## thortveitite-type Mg2As2O7 in C2/m, (110) surface, 15.5 Å film
r2SCAN results
remark: doubtful: the cells may differ in a second way, such as a distortion that only some of them made, so their differences needn't come from the stated change
calculated minimum direct band gap: 3.711 eV

## InCu3O2 in R-3m, Mn substituting for In, 1 in 4
PW91 results
remark: doubtful: it includes the strain energy of another functional's geometry
substitution energy E_sub: -0.04 eV

## BiSbSTe2 in Pm, no. 6
PET-OMat-S (machine-learned potential) results
volume: 34.2 A^3/atom

## CsK2RbI2Br2 in I-4m2, no. 119, neutral vacant K site (next to 4 Br and 2 I), pure-element reservoirs, 32-atom supercell
MACE-MPA-0+D3(BJ) (machine-learned potential) results
formation enthalpy: 2.91 eV

## rock salt YN(001), d_slab = 12.3 Å
PBE results
ionization potential: 3.22 eV

## Hf-Co-Ni compound Hf5Co4Ni in P4/mmm, no. 123
LDA results
D(E) averaged from about 0.4 eV below to about 0.4 eV above EF: 0.995 states/eV per atom

## iron nickel oxide FeNi2O4 in Fd-3m, no. 227
PBE results
remark: doubtful
volume: 9.5 A^3/atom

## hP12-WB2, neutral vacant B site (site 3 of 3), B-rich case, periodic cell with 48 atoms
LDA results
remark: doubtful: it includes the strain energy of another functional's geometry
formation enthalpy: 0.30 eV

## Ni2GeSi(010) in Pmc21, no. 26, d_slab = 11.5 Å
PBE results
E_vac − EF: 4.37 eV

## PtSeTe in P3m1, no. 156, P-on-Se substitution, 11.1% P-doped
r2SCAN+D3(BJ) results
D(E) averaged from about 0.4 eV below to about 0.4 eV above EF: 0.261 states/eV per atom

## hexagonal ReB2(10-10), d_slab = 10.0 Å
PBEsol results
surface energy: 3.56 J m-2

## Mo2AsP3 in Cm, no. 8
optB88-vdW results
remark: doubtful: it includes the strain energy of another functional's geometry
MoP2–MoAs2 mixing energy (C2/m endmembers as reference): 29.60 meV/atom

## indium gallium aluminum arsenide InGaAlAs3 in P3m1, no. 156, neutral As antisite on the In site, pure-element reservoirs, 24-atom supercell
PBE+D3(BJ) results
remark: doubtful: it includes the strain energy of another functional's geometry
formation enthalpy: 1.49 eV

## Ta2O5 in Pmmn, (010) surface, 6.5 Å film
LDA results
electron affinity: 4.06 eV
measured: Ta2O5 (phase not stated): electron affinity 3.3 eV

## Co2NiSi6 in P-3m1, (10-10) surface, 9.7 Å film
MACE-MPA-0 (machine-learned potential) results
surface energy: 1.64 J m-2

## ZrSeS2 in Pm, no. 6, two-dimensional crystal, 2-layer
HSE06@PBE results
remark: doubtful
electron affinity: 4.48 eV

## GeSi5C6 in P3m1, no. 156, neutral vacant Si site (site 3 of 5), pure-element reservoirs, 48-atom supercell
MS2 results
remark: doubtful: it includes the strain energy of another functional's geometry
formation enthalpy: 6.86 eV

## hafnium platinum silicide HfPtSi in Pnma, no. 62, neutral vacant Si site, supercell size: 24 atoms
HSEsol results
calculated E_LUMO − E_HOMO: 0.059 eV

## 4H-SnS2, two-dimensional crystal, thickness 1 layer
r2SCAN results
calculated minimum direct band gap: 2.163 eV
measured: bulk SnS2 (P-3m1): smallest direct gap 2.88 eV (optical measurement)

## hexagonal close-packed Pd(0001), d_slab = 9.3 Å
PBE results
surface energy: 1.24 J m-2
measured: Pd (fcc, Fm-3m): mean surface energy 2.1 J/m²

## titanium aluminum oxide TiAlO3 in R3c, no. 161
PBEsol results
D(E) averaged from about 0.4 eV below to about 0.4 eV above EF: 0.489 states/eV per atom
spin polarisation in the vicinity of the Fermi level: 94.24 %
largest single-site spin moment (m_max): 0.681 μB

## 1T-NiTe2 in P-3m1, (10-10) surface, 13.3 Å film
LDA results
E_vac − EF: 4.94 eV
measured: NiTe2 (P-3m1): work function 4.5 eV (single crystal, (0001) face, 300 K, low-energy cutoff in two-photon photoemission)

## Fe2P-type Pd2Ge
MACE-MPA-0 (machine-learned potential) results
volume: 15.5 A^3/atom

## Pt-Cu-Al compound Pt2CuAl6 in P-3m1, no. 164
PET-MAD-S 1.6 (machine-learned potential) results
bulk elastic modulus: 114 GPa

## zirconium titanium selenide ZrTiSe4 in P2/m, no. 10, two-dimensional crystal, 3-layer
vdW-DF-C09 results
DOS(EF): 0.143 states/eV per atom

## Ti-Hg-Sn compound Ti2HgSn in Pmmm, no. 47
PBE results
calculated VBM–CBM gap: 0.00 eV

## zinc molybdenum nitride Zn3MoN4 in Pmn21, no. 31
r2SCAN results
directionally averaged hole effective mass (harmonic mean): 1.493 m_e

## Ge3C in Cm, no. 8, As-on-Ge substitution (site 1 of 12), site fraction 1/36
r2SCAN results
D(E) averaged from about 0.4 eV below to about 0.4 eV above EF: 0.117 states/eV per atom

## Nb
LDA results
unit cell dimension a: 3.246 Å
measured: a = 3.301 Å (cubic)

## beryllium zinc oxide BeZnO2 in I-42d, no. 122, (110) surface plane, d_slab = 9.0 Å
HSE06@PBE results
calculated minimum direct band gap: 4.701 eV

## W-Mo-Ru compound W3Mo2Ru in Amm2, no. 38
PBE results
remark: doubtful: it includes the strain energy of another functional's geometry
WMo–WRu mixing energy (Amm2 endmembers as reference): 86.56 meV/atom

## 1H-CaAlSi(11-20) in P-6m2, no. 187, d_slab = 6.3 Å
PBEsol results
remark: doubtful: it includes the strain energy of another functional's geometry
surface energy: 1.14 J m-2